Simulation summary

[r2SCAN and r2SCAN+rVV10] Ag2CdSiSe3S [Cm]: refractive indices for light polarised (at θ = 70° from z and φ = 180° from x) = 2.573, refractive indices for light polarised (along b) = 2.630, refractive indices for light polarised (at θ = 20° from z and φ = 0° from x) = 2.643
[r²SCAN] Na₃VO₄·3H₂O [R3, #146]: refractive indices for light polarised (across c) = 1.616, refractive indices for light polarised (along c) = 1.647
[r²SCAN] calcium lanthanum aluminum oxide CaLaAl₃O₇ [P2₁, #4]: refractive indices for light polarised (at θ = 81° from z and φ = 0° from x) = 1.762, refractive indices for light polarised (at θ = 9° from z and φ = 180° from x) = 1.769, refractive indices for light polarised (along b) = 1.773
[r²SCAN] GeO₈Ti₃ [C222, #21]: refractive indices for light polarised (along a) = 2.336, refractive indices for light polarised (along b) = 2.315, refractive indices for light polarised (along c) = 2.335
[r2SCAN and r2SCAN+rVV10] ordered Cd₀.₅Zn₀.₅Te [R3m, #160]: refractive indices for light polarised (across c) = 2.778, refractive indices for light polarised (along c) = 2.792
[r²SCAN] aluminum vanadium oxide AlVO₄ [C222₁, #20]: refractive indices for light polarised (along a) = 1.566, refractive indices for light polarised (along b) = 1.566, refractive indices for light polarised (along c) = 1.566
[r2SCAN and r2SCAN+rVV10] copper indium selenide CuInSe₂ [I4̄2m, #121]: refractive indices for light polarised (across c) = 2.628, refractive indices for light polarised (along c) = 2.649 [lab value: CuInSe2 (I-42d): refractive index 2.95 (at 1378 nm, along c, spectroscopic ellipsometry); CuInSe2 (chalcopyrite, I-42d): refractive index 2.937 (single crystal, at 1378 nm, in the basal plane, 300 K, spectroscopic ellipsometry)]
[r²SCAN] AsInO₃ [R3m, #160]: refractive indices for light polarised (across c) = 1.897, refractive indices for light polarised (along c) = 1.846
[r²SCAN] ordered Ga₀.₂₅Al₀.₇₅N [Pmn2₁, #31]: refractive indices for light polarised (along a) = 2.103, refractive indices for light polarised (along b) = 2.100, refractive indices for light polarised (along c) = 2.142
[r²SCAN] silver copper scandium oxide AgCuSc₂O₄ [P6̄m2, #187]: refractive indices for light polarised (across c) = 2.379, refractive indices for light polarised (along c) = 2.251
[r²SCAN] silver gallium aluminum oxide Ag₂GaAlO₄ [I4̄, #82]: refractive indices for light polarised (across c) = 2.066, refractive indices for light polarised (along c) = 2.026
[r²SCAN] ordered Mg₀.₅Zn₀.₅Te [I4̄2d, #122]: refractive indices for light polarised (across c) = 2.488, refractive indices for light polarised (along c) = 2.501
[r²SCAN] cadmium phosphide CdP₂ [I4₁22, #98]: refractive indices for light polarised (across c) = 3.039, refractive indices for light polarised (along c) = 3.358 [lab value: CdP2 (P43212): refractive index 3.422 (single crystal, at 632.8 nm, in the basal plane, 293 K), refractive index 3.281 (single crystal, at 632.8 nm, along c, 293 K)]
[r2SCAN and r2SCAN+rVV10] Ag₂Se₃Si [Cmc2₁, #36]: refractive indices for light polarised (along a) = 2.683, refractive indices for light polarised (along b) = 2.733, refractive indices for light polarised (along c) = 2.851
[r²SCAN] γ-F₂Sn [P4₁2₁2, #92]: refractive indices for light polarised (across c) = 1.793, refractive indices for light polarised (along c) = 1.806
[r2SCAN and r2SCAN+rVV10] copper zirconium telluride Cu₄ZrTe₄ [I4̄2m, #121]: refractive indices for light polarised (across c) = 3.202, refractive indices for light polarised (along c) = 3.249
[r²SCAN] tungsten nitride WN₂ [P6₄22, #181]: refractive indices for light polarised (across c) = 2.941, refractive indices for light polarised (along c) = 3.115
[r2SCAN and r2SCAN+rVV10] NH₄NaPO₃F·H₂O [Pc, #7]: refractive indices for light polarised (at θ = 86° from z and φ = 0° from x) = 1.469, refractive indices for light polarised (along b) = 1.471, refractive indices for light polarised (at θ = 4° from z and φ = 180° from x) = 1.497
[r²SCAN] samarium copper tin sulfide Sm₃CuSnS₇ [P6₃, #173]: refractive indices for light polarised (across c) = 2.675, refractive indices for light polarised (along c) = 2.634
[r²SCAN] MgGeF4 [C2]: refractive indices for light polarised (at θ = 77° from z and φ = 0° from x) = 1.532, refractive indices for light polarised (at θ = 13° from z and φ = 180° from x) = 1.542, refractive indices for light polarised (along b) = 1.580
[r²SCAN] Tl3SbS3 [R3m]: refractive indices for light polarised (across c) = 3.090, refractive indices for light polarised (along c) = 2.860
[r2SCAN and r2SCAN+rVV10] BN [P-6m2]: refractive indices for light polarised (across c) = 2.122, refractive indices for light polarised (along c) = 1.636 [lab value: BN (hexagonal (h-BN), P63/mmc): refractive index 2.1 (in the basal plane); BN (phase not stated): refractive index 2.05 (along c, at 540-3540 GHz)]
[r²SCAN] KLaSe₄Si [P2₁, #4]: refractive indices for light polarised (at θ = 3° from z and φ = 0° from x) = 2.063, refractive indices for light polarised (along b) = 2.319, refractive indices for light polarised (at θ = 87° from z and φ = 180° from x) = 2.352
[r²SCAN] BO₄V [I4̄, #82]: refractive indices for light polarised (across c) = 1.847, refractive indices for light polarised (along c) = 1.858